compound & space group & system & functional & result & experiment \\
\hline
argutite (germania) & - & under 8 GPa & LDA & volume 8.9 Å³/atom & GeO2 (P42/mnm) at ambient pressure: volume = 9.20 Å³/atom (diffraction) \\
Cs4S3SnTe & Imm2, #44 & Cm configuration, 33% heteroatomic pairs & HSEsol & theoretical band-gap energy 2.71 eV & - \\
zinc-blende GaSb & F-43m & +0.75% uniaxial strain along [110] & LDA & volume 27.9 Å³/atom & - \\
PbTiO2S & P4mm & - & SevenNet-l3i5 (machine-learned potential) & volume 17.2 Å³/atom & - \\